At the DFT (r2SCAN) level, Bi2LuAlO6 in R3 shows a calculated lowest direct band-gap energy E_dir of 3.586 eV.

In experiments on unstrained SiO2 (P42/mnm), the optical gap is 8.75 eV (single crystal, 290 K, optical absorption threshold). According to HSE06@PBE, alpha-quartz silica in P3221 (+1% biaxial (0001) strain at constant perpendicular cell length) has a calculated lowest direct band-gap energy E_dir of 8.043 eV.

According to DFT (PBE), BAl3PSbAs2 in Amm2 has a calculated lowest direct band-gap energy E_dir of 0.913 eV.

In experiments on unstrained MgTe (β, wurtzite, P63mc), the band gap is 3.49 eV (direct). At the WC level, wurtzite magnesium telluride (+2.4% (0001) biaxial strain) shows a calculated lowest direct band-gap energy E_dir of 2.100 eV.